Within HSE06 hybrid DFT, Ca<sub>2</sub>ScMoO<sub>6</sub> (C2/m, monoclinic) (remark: doubtful) is found to have a largest atomic spin magnetic moment of 0.807 μB.
Within DFT (PBEsol), InMnVF<sub>6</sub> (P312, trigonal) (-2.4% [11-20] uniaxial strain) is found to have a largest atomic spin magnetic moment of 4.117 μB, a strain energy of 0.232 meV atom⁻¹ and a uniaxial stress (+ tensile, − compressive) of -0.661 GPa.
Within DFT (PBEsol), CrBO<sub>4</sub> (I-4, tetragonal) is found to have a largest atomic spin magnetic moment of 0.937 μB.
Within r2SCAN meta-GGA, murdochite-type Mg<sub>6</sub>MnO<sub>8</sub> (+0.5% [001] uniaxial strain) is found to have a largest atomic spin magnetic moment of 2.662 μB.
Within r2SCAN meta-GGA, RbCrVCl<sub>6</sub> (P-31c, trigonal) (+0.5% equibiaxial strain in (0001)) is found to have a largest atomic spin magnetic moment of 3.121 μB, a strain energy of 0.194 meV atom⁻¹ and a mean in-plane normal stress in the tension-positive convention of 0.275 GPa.
CsErS<sub>2</sub> (R-3m, rhombohedral) was studied in WC, where its largest atomic spin magnetic moment equals 2.695 μB.
K<sub>3</sub>FeO<sub>4</sub> (I4/mmm, tetragonal) was studied in LAK, where its largest atomic spin magnetic moment equals 3.101 μB.
Within HSE06 hybrid DFT, ZrVO<sub>4</sub> (P2/c, monoclinic) (FM ordering) is found to have a largest atomic spin magnetic moment of 0.982 μB.
Experiment gives LiCrTe2 (P-3m1) an ordered moment of 2.36 μB (for Cr, 4 K, neutron powder diffraction). LiCrTe<sub>2</sub> (P-3m1, trigonal) (parallel spin alignment) was studied in mTASK, where its largest atomic spin magnetic moment equals 3.667 μB.
Within DFT (PBEsol), SrPbLa2CoTe2O12 (R3) (on the lattice of BaSrLa2CoTe2O12) is found to have a largest atomic spin magnetic moment of 2.505 μB.
Zn<sub>4</sub>MnSe<sub>4</sub>Te (I-4, tetragonal) was studied in PBEsol0, where its largest atomic spin magnetic moment equals 4.474 μB.
Within HSE06+D3(BJ), O (P4<sub>2</sub>/mnm, tetragonal) (P = 4 GPa) is found to have a largest atomic spin magnetic moment of 0.833 μB.
C14H24N2NiO15P4 (C2/c) (-1% biaxial strain in the (001) plane) was studied in N12-SX, where its largest atomic spin magnetic moment equals 1.702 μB.
Within HSE06 hybrid DFT, ScNiNO (Pmmm, orthorhombic) is found to have a largest atomic spin magnetic moment of 1.602 μB.
TlCrO<sub>2</sub>Cl<sub>2</sub> (Pmm2, orthorhombic) (FM ordering) was studied in r2SCAN+rVV10, where its largest atomic spin magnetic moment equals 2.622 μB.
Within HSE06 hybrid DFT, Ce<sub>2</sub>CN<sub>2</sub>O<sub>2</sub> (P-3m1, trigonal) (same cell size and shape as Sm<sub>2</sub>CN<sub>2</sub>O<sub>2</sub>) is found to have a largest atomic spin magnetic moment of 0.920 μB.
Ag<sub>2</sub>FeGeSe<sub>4</sub> (Pmn2<sub>1</sub>, orthorhombic) was studied in DFT (PBEsol) (remark: not the ground state), where its largest atomic spin magnetic moment equals 3.106 μB.
PdFe2Te4 (C2/m) was studied in HSE06 hybrid DFT, where its largest atomic spin magnetic moment equals 2.911 μB.
Within DFT-LDA, Mn<sub>3</sub>HgS<sub>4</sub> (Pmm2, orthorhombic) (same cell size and shape as Cd<sub>3</sub>HgS<sub>4</sub>) is found to have a largest atomic spin magnetic moment of 4.298 μB.
CuCrTe<sub>2</sub> (R-3m, rhombohedral) (P = 2 GPa) was studied in HSE06 hybrid DFT, where its largest atomic spin magnetic moment equals 3.323 μB.
AsNiO3 (Pnma) was studied in HSE06 hybrid DFT (remark: not the ground state), where its largest atomic spin magnetic moment equals 1.693 μB.
Within DFT-LDA, AgNiI4 (C2) (+4.5% shear strain between [010] and [100]) is found to have a largest atomic spin magnetic moment of 1.070 μB.
Within LAK, VNbO4 (C2/c) is found to have a largest atomic spin magnetic moment of 1.770 μB.
Within r2SCAN meta-GGA, CrO (P4<sub>2</sub>/mmc, tetragonal) (-2.4% equibiaxial strain in (001)) is found to have a largest atomic spin magnetic moment of 3.362 μB, a strain energy of 8.144 meV atom⁻¹ and a mean in-plane normal stress in the tension-positive convention of -4.402 GPa.
FeCSi (C2/m, monoclinic) (AFM stacking of FM (010) layers) was studied in HSE06 hybrid DFT, where its largest atomic spin magnetic moment equals 1.672 μB.
Within HSE06 hybrid DFT, CuZrF<sub>6</sub> (I4/m, tetragonal) is found to have a largest atomic spin magnetic moment of 0.891 μB.
Within PBEsol+SOC, OsCuC5N6O (I4mm) is found to have a largest atomic spin magnetic moment of 0.638 μB and a maximum absolute site-resolved orbital moment m<sub>orb</sub> of 0.106 μB.
H<sub>2</sub>VO<sub>3</sub> (C2/c, monoclinic) (FM ordering) was studied in MGGAC, where its largest atomic spin magnetic moment equals 1.084 μB.
Ba2SrIrO6 (Fm-3m) was studied in HSE06 hybrid DFT, where its largest atomic spin magnetic moment equals 1.724 μB.
Within HSE06 hybrid DFT, SrCa<sub>2</sub>CuSi<sub>2</sub>O<sub>8</sub> (P-3m1, trigonal) is found to have a largest atomic spin magnetic moment of 0.820 μB.
Measurements on unstrained NaMnO2 (P-1) find an ordered moment of 2.92 μB (for Mn, neutron powder diffraction). NaMnO2 (P-1) (on the lattice of AgMnO2) was studied in HSE06 hybrid DFT, where its largest atomic spin magnetic moment equals 3.265 μB.
OsF<sub>2</sub>I<sub>2</sub> (Cmmm, orthorhombic) was studied in HSE06 hybrid DFT (remark: doubtful: the result may have an error that comes from the set-up or the analysis), where its largest atomic spin magnetic moment equals 1.151 μB.